First-principles data

At the PET-OMAD-S (machine-learned potential) level, INiO6Rb (P312, No. 149) (at the lattice parameters of KNiO6I) shows a Hill shear modulus of 34.09 GPa, a polycrystalline Young's modulus (Hill) of 88.65 GPa, an elastic stiffness constant C11 of 175.8 GPa, an elastic stiffness constant C12 of 77.40 GPa, an elastic stiffness constant C13 of 38.73 GPa and an elastic stiffness constant C33 of 77.64 GPa. According to DFT-LDA, C3Nb2Ru2 (C2/m, No. 12) (+2% biaxial strain in (010), no Poisson relaxation) has a density of states N(E) averaged over approximately EF ± 0.2 eV of 0.410 states/eV per atom. At the vdW-DF-C09 level, Ir2Si2Sr (I4/mmm, No. 139) ([100] axis strained uniaxially by +1.5%) shows an average volume per atom of 17.6 Å³/atom. According to DFT (PBEsol), O6SrWZr (P312, No. 149) has a me* of 2.23 m_0. According to DFT (PBEsol), Co2IrNb2Ru3 (Pmm2, No. 25) has an average volume per atom of 13.5 Å³/atom. At the DFT (PBEsol) level, MgPb3Se5Sn (R3m, No. 160) shows an average volume per atom of 26.4 Å³/atom. At the PET-MAD-S 1.6 (machine-learned potential) level, Hf3Ti2In3 (Immm) shows an enthalpy of formation of -0.20 eV per atom. According to DFT (PBEsol), CaPtSi3 (Cmmm, No. 65) has a min. optical phonon freq. at Γ (imag. as negative) of -92.91 1/cm. According to PET-OMAD-S (machine-learned potential), Cs4CdSc2Cl12 (R-3m) has a min. optical phonon freq. at Γ (imag. as negative) of 34.90 1/cm. At the WC level, Pt6HfGe4 (P-6m2) shows a density of states N(E) averaged over approximately EF ± 0.4 eV of 0.358 states/eV per atom. According to PET-OMat-S (machine-learned potential), CdSnTe2 (P4/mmm, No. 123) (at the lattice parameters of PbSnTe2) has an elastic stiffness constant C44 of 14.87 GPa, an isotropic Poisson ratio (VRH) of 0.229, an aggregate compressional wave velocity VP of 2.799 km/s, a S-wave velocity of the polycrystalline material of 1.660 km/s and a Debye temperature (elastic) of 168.4 K. At the mBJ level, GeO3Si (Pm-3m, No. 221) shows a calculated minimum direct energy gap of 3.317 eV. At the DFT (PBEsol) level, Cd2Co2La4Zn (Pm, No. 6) (+1.5% (001) biaxial strain) shows an average volume per atom of 23.9 Å³/atom. According to DFT (PBEsol), MoN4V2Zr (P-6m2, No. 187) has a bulk modulus K of 315 GPa. At the DFT-LDA level, SeSn (P21/m, No. 11) shows a calculated minimum direct energy gap of 0.519 eV. In the lab, SeSn (orthorhombic (GeS-type, Pnma)) shows a smallest direct gap of 1.07 eV (single crystal, 20 K, photoreflectance). According to r2SCAN+rVV10, NiO6Sr2Te (I4/m, No. 87) (remark: not the ground state; doubtful: it includes the strain energy of another functional's geometry) has an enthalpy of formation of -2.26 eV per atom.